Formula, Symmetry, System, Functional, Remark, Average volume per atom [Å³ per atom], expt.
ScNbRu, Pmmm, -, PBEsol, -, 16.7, -
CdSc₄Sb₄Se, No. 160, -, PET-MAD-S 1.6 (machine-learned potential), -, 34.5, -
Mn₈C, No. 225, -, HSE06, doubtful, 15.9, -
LiNbO3-type ZnTiO₃, No. 161, -, rigid-ion Morse (force field), -, 10.1, -
Co₂Ag₂Cu₃, No. 8, -, HSE06, doubtful, 14.0, -
TaAsSe, No. 129, -, MACE-MPA-0 (machine-learned potential), -, 18.1, -
CsRbBr2Cl4, R-3m, -, LDA, -, 27.0, -
Fe₂Se₃O₁₂, No. 14, -, r²SCAN+rVV10, not the ground state, 13.2, -
Cs2PbHgCl6, P4/mmm, P4/mmm order with 67% unlike pairs, r2SCAN, -, 33.2, -
PtNi2In, I-4m2, -, MS-PBEl, -, 13.9, -
FeNi6Ge, P4/mmm, +1.6% uniaxial strain along [001], MACE-MPA-0 (machine-learned potential), -, 11.4, -
Ge2SiC, R-3m, -, r²SCAN+rVV10, -, 17.8, -
PdCo2Ni2Si10, R3m, at 3 GPa, PBEsol, -, 13.1, -
Li₂SnF₆, No. 149, -, PBEsol, -, 11.4, -
VNi3Si2, P-6m2, -, MS0, -, 11.4, -
Co4PtNi, Pmm2, -, EAM (force field), -, 11.6, -
H₈TiN₂F₆, No. 164, -, SevenNet-l3i5+D3(BJ) (machine-learned potential), -, 8.4, volume 8.39 Å³/atom (diffraction)
PtIrGeSi, Pm, -1.5% biaxial strain in the (010) plane, r2SCAN, -, 15.1, -
AlTaO₄, No. 1, -, r2SCAN, -, 10.2, AlTaO4 (C2/m): volume 11.73 Å³/atom (diffraction)
ordered Cs₀.₇₅Na₀.₂₅S, No. 71, -, PBEsol+D3(BJ), -, 31.8, -
C10H6Se2, P-1, at 0.5 GPa, r²SCAN+rVV10, -, 11.1, "C10H6Se2 (P-1) at ambient pressure: volume 12.25 Å³/atom (298 K, diffraction)"
ScCoAlGa, No. 36, -, HSE06, -, 15.4, -
Ga2Zr6SO, Fm-3m, -, SevenNet-0 (machine-learned potential), -, 19.6, -
VMnCoPt, No. 47, -, r2SCAN, doubtful, 13.4, -